Formula  Symmetry  System  Theory  Remark  Result  lab value
AlB₃P₂Sb₂  #35  -  optPBE-vdW  -  DOS near E_F (about ±0.2 eV) 0.023 states/eV per atom  -
BaSnTe  #187  -  N12  -  DOS near E_F (about ±0.2 eV) 0.546 states/eV per atom; mean Fermi speed 5.984 10⁵ m/s; direction-averaged ω_p 4.258 eV; bare in-plane plasma frequency ω_p,ab 4.266 eV; c-axis Drude plasma frequency 4.241 eV; direction-averaged ρλ 18.49 10⁻¹⁶ Ω m²  -
BaTiAs₂  #194  +1.2% (0001) biaxial strain  vdW-DF3-opt2  -  DOS near E_F (about ±0.2 eV) 0.304 states/eV per atom  -
Ba₂IrZnN  #123  -  N12  -  DOS near E_F (about ±0.2 eV) 0.467 states/eV per atom  -
SbTe₅  #10  +3% (001) biaxial strain, out-of-plane dimension fixed  HSEsol  doubtful: the k-mesh, or the interpolation on it, may be too coarse  DOS near E_F (about ±0.2 eV) 0.356 states/eV per atom  -
FeCoNi₂  #123  +2% (001) biaxial strain  r2SCAN meta-GGA  -  DOS near E_F (about ±0.2 eV) 0.629 states/eV per atom; mean Fermi speed 3.828 10⁵ m/s; spin polarization around the Fermi energy -55.31 %; largest on-site spin moment 3.079 Bohr magnetons; ΔE vs. the undeformed cell 8.095 meV atom⁻¹; mean in-plane stress (negative in compression) 5.467 GPa  -
CdRhNiIn  #216  -  rMS-RPBEl  -  DOS near E_F (about ±0.2 eV) 0.617 states/eV per atom; mean Fermi speed 4.422 10⁵ m/s  -
WMoRuPt  #47  -  optPBE-vdW  -  DOS near E_F (about ±0.2 eV) 0.606 states/eV per atom; mean Fermi speed 5.576 10⁵ m/s  -
L12 Pt3Ag  Pm-3m  +1.6% biaxial strain in the (001) plane  SCAN  -  DOS near E_F (about ±0.2 eV) 0.827 states/eV per atom; mean Fermi speed 4.344 10⁵ m/s  -
SrAgLiGe₂  #119  -  r2SCAN meta-GGA  -  DOS near E_F (about ±0.2 eV) 0.322 states/eV per atom  -
YAuSi  #186  -  rSCAN  -  DOS near E_F (about ±0.2 eV) 0.384 states/eV per atom  -
Ti₃Zr  #65  using the Sc₃Zr cell parameters  r2SCAN meta-GGA  doubtful  DOS near E_F (about ±0.2 eV) 1.431 states/eV per atom; mean Fermi speed 2.414 10⁵ m/s; spin polarization around the Fermi energy 20.64 %; largest on-site spin moment 1.470 Bohr magnetons; direction-averaged ω_p 3.373 eV; direction-averaged ρλ 12.75 10⁻¹⁶ Ω m²  -
Cu3SbS4  P-43m  +2.4% uniaxial strain along [111], other dimensions held  optB88-vdW  -  DOS near E_F (about ±0.2 eV) 0.444 states/eV per atom; ΔE vs. the undeformed cell 3.961 meV atom⁻¹; uniaxial stress (tension positive) 2.469 GPa  -
iron monosilicide  #221  -  DFT (PBEsol)  -  DOS near E_F (about ±0.2 eV) 0.363 states/eV per atom; Voigt–Reuss–Hill shear modulus 123.7 GPa; Hill Young's modulus E_H 320.2 GPa; elastic stiffness constant C11 464.3 GPa; elastic stiffness constant C12 157.4 GPa; elastic stiffness constant C44 107.0 GPa  FeSi (P213): shear modulus = 116.5 GPa (ultrasonic interferometry with synchrotron X-rays), Young's modulus = 312 GPa (polycrystal, 273 K, flexural resonance)
Sr₂ScWS₃O₃  #8  -  OFR2  doubtful: a missing or small moment may come from starting with too little spin, or none  DOS near E_F (about ±0.2 eV) 0.256 states/eV per atom  -
Ge₂Sn₃  #74  -  DFT (PBEsol)  -  DOS near E_F (about ±0.2 eV) 0.111 states/eV per atom; Voigt–Reuss–Hill shear modulus 25.83 GPa; Hill Young's modulus E_H 65.97 GPa; Hill-averaged Poisson ratio 0.277; theoretical Vickers hardness (H_v, empirical model) 3.900 GPa; v_L (polycrystal) 3.874 km s⁻¹  -
Ca₂PdIn  #123  -  OFR2  -  DOS near E_F (about ±0.2 eV) 0.465 states/eV per atom; mean Fermi speed 6.777 10⁵ m/s  -
Hf₂VIn  #123  -  HSE06 hybrid DFT  -  DOS near E_F (about ±0.2 eV) 0.648 states/eV per atom; mean Fermi speed 4.210 10⁵ m/s  -
V2Ni2PtPd  Pmm2  -1.5% biaxial strain in the (100) plane, other dimensions held  WC  -  DOS near E_F (about ±0.2 eV) 0.815 states/eV per atom; ΔE vs. the undeformed cell 10.68 meV atom⁻¹; mean in-plane stress (negative in compression) -9.349 GPa  -
LiAg₂Si  #225  -  rev-vdW-DF2  -  DOS near E_F (about ±0.2 eV) 0.242 states/eV per atom; mean Fermi speed 10.94 10⁵ m/s  -
WNi₃In₂  #123  -  DFT (PBEsol)  -  DOS near E_F (about ±0.2 eV) 0.678 states/eV per atom; Voigt–Reuss–Hill shear modulus 58.36 GPa; Hill Young's modulus E_H 157.4 GPa; elastic stiffness constant C11 226.5 GPa; elastic stiffness constant C12 145.9 GPa; elastic stiffness constant C13 152.4 GPa  -
NiAu3  P4/mmm  -  DFT (PBEsol)  -  DOS near E_F (about ±0.2 eV) 0.627 states/eV per atom; mean Fermi speed 4.271 10⁵ m/s; direction-averaged ω_p 5.854 eV; bare in-plane plasma frequency ω_p,ab 5.796 eV; c-axis Drude plasma frequency 5.967 eV; direction-averaged ρλ 10.05 10⁻¹⁶ Ω m²  -
silver gallate  #122  -2.4% strain applied along the [110] axis  vdW-DF-cx  -  DOS near E_F (about ±0.2 eV) 0.217 states/eV per atom  -
Ti₄MoPd₃  #123  -  WC  -  DOS near E_F (about ±0.2 eV) 1.198 states/eV per atom  -
Ta₄AuC₂As  #187  -  DFT-LDA  -  DOS near E_F (about ±0.2 eV) 0.363 states/eV per atom  -
Mo  Im-3m  +1.6% biaxial strain in the (110) plane  r²SCAN+D3(BJ)  -  DOS near E_F (about ±0.2 eV) 0.573 states/eV per atom; mean Fermi speed 8.194 10⁵ m/s; direction-averaged ω_p 8.624 eV; direction-averaged ρλ 6.237 10⁻¹⁶ Ω m²; ΔE vs. the undeformed cell 11.29 meV atom⁻¹; mean in-plane stress (negative in compression) 7.067 GPa  Mo (Im-3m): product of resistivity and mean free path = 6.2 10⁻¹⁶ Ω m² (film, 295 K, by Fuchs' model, Fuchs-Sondheimer fit of resistivity against thickness); unstrained Mo (Im-3m): plasma energy = 7.2 eV (295 K, Drude fit)
HfTiNiSi3  Amm2  -  DFT-LDA  -  DOS near E_F (about ±0.2 eV) 0.716 states/eV per atom  -
LaIrZn  #187  +2.4% strain along [11̄00], no Poisson relaxation  r²SCAN+SOC  -  DOS near E_F (about ±0.2 eV) 0.491 states/eV per atom; mean Fermi speed 3.930 10⁵ m/s; ΔE vs. the undeformed cell 5.108 meV atom⁻¹; uniaxial stress (tension positive) 2.943 GPa  -
vanadium(IV) oxide  #186  -  DFT-LDA  -  DOS near E_F (about ±0.2 eV) 0.693 states/eV per atom; spin polarization around the Fermi energy 96.72 %; largest on-site spin moment 0.945 Bohr magnetons  -
CuPtSb  #216  -  DFT-LDA  -  DOS near E_F (about ±0.2 eV) 0.446 states/eV per atom; mean Fermi speed 9.046 10⁵ m/s; direction-averaged ω_p 7.241 eV; direction-averaged ρλ 8.480 10⁻¹⁶ Ω m²  -
Eu₂O₂Se  #164  -3% strain along [112̄0], no Poisson relaxation  SCAN+rVV10  -  DOS near E_F (about ±0.2 eV) 0.853 states/eV per atom; spin polarization around the Fermi energy 95.90 %; largest on-site spin moment 6.117 Bohr magnetons  -
TiFeNiAl  #216  -  HSE06 hybrid DFT  doubtful  DOS near E_F (about ±0.2 eV) 0.205 states/eV per atom; spin polarization around the Fermi energy 94.13 %; largest on-site spin moment 1.627 Bohr magnetons  -